DFT results

Q: What does PBEsol give for AgCuNiSn in Pmm2?
A: The density of states within about 0.2 eV of the Fermi level is 0.410 states/eV per atom.

Task: estimate the rVV10 result for trigonal GeIn2Sb2Te7 in P3m1 (remark: without LO-TO splitting).
Answer: highest zone-center phonon 156 cm⁻¹

Q: What does SevenNet-l3i5 (machine-learned potential) give for rhombohedral SnBi2Se2Te2 in R3m (remark: doubtful: it includes the strain energy of another functional's geometry)?
A: The formation energy is -0.31 eV per atom.

Q: What does PBE give for cubic BaLaTi2O6 in Fm-3m (+3.38% shear strain between [001] and [110])?
A: The density of states within about 0.2 eV of the Fermi level is 0.249 states/eV per atom.

Q: What does PBE+D3(BJ) give for tetragonal Au2IBr in I4_1md?
A: The computed smallest direct gap is 1.937 eV.

Q: What does GLLB-SC give for monoclinic LiYO2 in P21/c?
A: The electron effective mass is 0.53 electron masses.

Task: estimate the rigid-ion Morse (force field) result for cubic BaSrTi2O6 in Fm-3m (+0.5% biaxial strain in the (001) plane).
Answer: volume 12.5 Å³ per atom

Q: What does PET-MAD-S 1.6 (machine-learned potential) give for trigonal MgZnO2 in P3m1 (+1.5% biaxial strain in the (0001) plane)?
A: The energy relative to the unstrained cell is 4.590 meV/atom and the mean in-plane stress, positive in tension is 3.958 GPa.

Task: estimate the PBEsol result for tetragonal Ru2PtNi in P4/mmm.
Answer: volume 13.1 Å³ per atom

Q: What does HSE06 give for a sheet of CrMoO6 (-1% biaxial strain in its plane)?
A: The computed smallest direct gap is 2.759 eV.

Task: estimate the PBEsol result for tetragonal Al2O3 in P-4m2.
Answer: volume 10.2 Å³ per atom
In the lab, Al2O3 (R-3c) shows a volume of 8.47 Å³/atom (diffraction).

Q: What does rVV10 give for hexagonal WMo3S8 in P-6m2 (remark: without LO-TO splitting)?
A: The highest zone-center phonon is 446 cm⁻¹.

Task: estimate the mBJ result for cubic Cd4Te3Se in P-43m.
Answer: hole mass (harmonic mean over directions) 0.317 m_e

Task: estimate the r2SCAN result for rhombohedral Ge3C in R3m.
Answer: volume 17.2 Å³ per atom

Q: What does PBE give for Ca2Ge in Fm-3m (+4.5% biaxial strain in the (001) plane, other dimensions held) (remark: without LO-TO splitting)?
A: The highest zone-center phonon is 184 cm⁻¹.

Task: estimate the PBEsol result for rhombohedral ScInO3 in R3c.
Answer: computed smallest direct gap 2.873 eV